Simulation summary

At the GGA-PBE level, NbTi (Pm3̄m) shows an average DOS within approximately ±0.2 eV of the Fermi level of 2.041 states/eV per atom and a Fermi-surface average of v_F of 3.759 10⁵ m/s.
According to r²SCAN, an isolated sheet of Cl₃In (on the lattice of InBr3) has an electron band mass of 0.81 m₀.
At the GGA-PBE level, CoNiSi₂ (P4/mmm) (-3.6% biaxial strain in the (100) plane) (remark: without LO-TO splitting) shows a top zone-centre optical mode of 386 cm-1.
At the HSE06@PBE level, ordered Sn₀.₁₂₅Si₀.₈₇₅C (Pm) (+3% shear strain between [010] and [100]) shows a computed electronic band gap of 2.28 eV.
At the PET-OMAD-S (machine-learned potential) level, ordered In₀.₅Al₀.₅P (P4̄m2) shows a volume of 22.8 Å3/atom.
According to rev-vdW-DF2, BiO₂ (P4₂/mnm) has a volume of 16.3 Å3/atom. Experiment gives BiO2 (P21/m) a volume of 23.80 Å³/atom (298 K, diffraction).
At the r²SCAN level, AlHf₂N₃Ti₂ (P6₃/mmc) (-2% biaxial strain in the (0001) plane) shows a strain component in the direction normal to (0001) of 1.354 %.
According to revTPSS, B2 AlIr (at 4 GPa) (remark: doubtful) has an average DOS within approximately ±0.2 eV of the Fermi level of 0.212 states/eV per atom.
At the GGA-PBE level, Ba₃Co₄Sn₄ (I4̄3m) shows a unit-cell edge length a of 8.085 Å.
At the revPBE level, HfNb₃O₈ (Cm) (remark: doubtful: it includes the strain energy of another functional's geometry) shows an E_f of -2.69 eV/atom.
At the GGA-PBEsol level, IrNi₂PtSi₄ (Pm) (-2.4% biaxial strain in the (100) plane) shows an average DOS within approximately ±0.2 eV of the Fermi level of 0.258 states/eV per atom, a strain energy of 15.95 meV atom⁻¹ and a mean in-plane normal stress in the tension-positive convention of -7.949 GPa.
At the WC level, Mn4HgPb (P-6m2) (+1.2% biaxial strain in the (10-10) plane) shows a computed electronic band gap of 0.00 eV.
According to GGA-PBE, ordered In₀.₅Ga₀.₅As (P3m1) (remark: without LO-TO splitting) has a top zone-centre optical mode of 244 cm-1.
According to HSE06@PBE, Mg2Zn3O5 (Imm2) (-1% biaxial strain in the (001) plane) has a computed electronic band gap of 3.21 eV. As measured, Zn0.6Mg0.4O (alloy, wurtzite, P63mc) has an optical gap of 4.35 eV (film, 298 K, direct-gap plot, excitonic edge, barrier layer, optical transmittance).
At the HSE06@PBE level, ordered In₀.₇₅Al₀.₂₅As (Cm) (-1% biaxial strain in the (001) plane) shows a computed electronic band gap of 0.89 eV.
According to GGA-PBEsol, AuCuSn₂ (Pmma) (+4.5% shear strain between [100] and [001]) has a computed electronic band gap of 0.00 eV.
At the r2SCAN0 level, Sc2InAlN4 (Pmmm) (-0.75% biaxial strain in the (001) plane) shows a computed electronic band gap of 3.01 eV.
At the rVV10 level, GaSe (Fm3̄m) (remark: doubtful: it includes the strain energy of another functional's geometry) shows an E_f of -0.36 eV/atom. In the lab, GaSe (phase not stated) shows a formation enthalpy of -35 kcal/mol (298 K, combustion calorimetry).
At the PBE+D3(BJ) level, ordered Hf₀.₅Ti₀.₅Se₂ (C2/m) shows an E_f of -1.21 eV/atom.
According to GW (G₀W₀@PBEsol), 1T-HfS2 (P-3m1) has a computed electronic band gap of 1.73 eV. Measurements on HfS2 (P-3m1) find a band gap of 2.0 eV (1T layered).
According to GGA-PBE, Al₂NiPtRu (I4mm) has an E_f of -0.32 eV/atom.
According to r²SCAN, Mg₂O₅Sn₃ (Imm2) (remark: doubtful: it includes the strain energy of another functional's geometry) has an E_f of -1.85 eV/atom.
According to GGA-PBE, Ba2HfZrO6 (P4/mmm) (-1.6% biaxial strain in the (110) plane) (remark: doubtful) has a hole effective mass m_h* harmonically averaged over directions of 1.257 m₀.
At the LDA level, Sn2SSe3 (P-3m1) (remark: doubtful) shows an average DOS within approximately ±0.4 eV of the Fermi level of 0.403 states/eV per atom.
According to GGA-PBEsol, NbO₈ScTaY (P2) has a hole effective mass m_h* harmonically averaged over directions of 1.918 m₀.
According to HSE06@PBE, Cd3SSe2 (P3m1) has a computed minimum vertical band gap of 1.339 eV.
At the GGA-PBEsol level, GaLi₂Pt (F4̄3m) shows an average DOS within approximately ±0.2 eV of the Fermi level of 0.338 states/eV per atom and a Fermi-surface average of v_F of 8.668 10⁵ m/s.
At the PET-OMat-S (machine-learned potential) level, gamma-HZr (P4₂/mmc) (at 3 GPa) (remark: without LO-TO splitting) shows a top zone-centre optical mode of 1337 cm-1.
According to GGA-PBE, CrSi2 (Fm-3m) has a lowest zone-centre optic mode frequency (negative when imaginary) of 258.3 cm-1.
According to PET-OMAD-S (machine-learned potential), brookite (O₂Ti) (-3% uniaxial strain along [001]) has a strain energy of 5.938 meV atom⁻¹ and a uniaxial stress (+ tensile, − compressive) of -5.940 GPa.
According to rigid-ion Morse (force field), SnSiO4 (Cmmm) (at 6 GPa) has a volume of 9.9 Å3/atom.
According to r²SCAN, O₆SeW (P4mm) has a computed electronic band gap of 0.75 eV.